Computed values

* Ca<sub>2</sub>BiSb<sub>2</sub> (No. 71), biaxially strained by -2.4% in the (100) plane: DFT-HSE06 (remark: without LO-TO splitting) top optical phonon 195 cm⁻¹
* Au<sub>2</sub>Ag<sub>3</sub> (No. 71): DFT-PBEsol lowest optical phonon at the zone centre (negative if imaginary) 50.05 cm⁻¹
* CsCuCl2 (R-3m): DFT-PBEsol (remark: without LO-TO splitting) top optical phonon 428 cm⁻¹
* MgHg2BeTe4 (P-4m2): TPSS hole mass (harmonic mean over directions) 0.178 m_e
* InAl5N4As2 (R3), +0.8% biaxial strain in the (0001) plane: DFT-r2SCAN volume 16.0 Å³ per atom
* nickel monosilicide (No. 129), using the PdSi cell parameters: PET-OMat-S (machine-learned potential) (remark: without LO-TO splitting) top optical phonon 270 cm⁻¹ [experiment: NiSi (Pnma): highest zone-centre phonon = 398 cm⁻¹ (film, Raman scattering at room temperature)]
* B19 WIr, biaxially strained by -0.75% in the (010) plane: DFT-HSE06 volume 14.6 Å³ per atom [experiment: unstrained WIr (Pmma): volume = 14.78 Å³/atom (diffraction)]
* AgInSeTe (No. 24): DFT-r2SCAN volume 31.0 Å³ per atom
* Sc<sub>2</sub>Zn<sub>4</sub>AlGa<sub>3</sub> (No. 21), using the Y<sub>2</sub>Zn<sub>4</sub>AlGa<sub>3</sub> cell parameters: DFT-HSE06 calculated band gap 0.00 eV
* ZrSi3C4 (R3m): DFT-r2SCAN density 3.944 g/cm³, mean distance to the nearest neighbour 1.923 Å, lattice constant a 3.184 Å, lattice constant c 32.16 Å, mean distance from the Zr site to its 4 nearest neighbours 2.131 Å
* Y<sub>2</sub>H<sub>2</sub>SeS<sub>3</sub> (No. 6), under uniaxial strain of +1.5% in the [010] direction: PET-OMat-S+D3(BJ) (machine-learned potential) (remark: without LO-TO splitting) top optical phonon 2582 cm⁻¹
* MgPbS2 (P63mc): rVV10 energy of formation -1.03 eV per atom
* tau-manganese aluminum, under uniaxial strain of +1% in the [100] direction: DFT-PBEsol (remark: without LO-TO splitting) top optical phonon 343 cm⁻¹
* Al<sub>2</sub>In<sub>2</sub>PAsSb<sub>2</sub> (No. 42), under uniaxial strain of +2% in the [100] direction: DFT-r2SCAN volume 28.2 Å³ per atom
* Hf<sub>2</sub>TiTe<sub>6</sub> (No. 164): r²SCAN+D3(BJ) volume 29.5 Å³ per atom
* Al3As2Sb (Imm2), +4.5% biaxial strain in the (010) plane: DFT-r2SCAN (remark: without LO-TO splitting) top optical phonon 334 cm⁻¹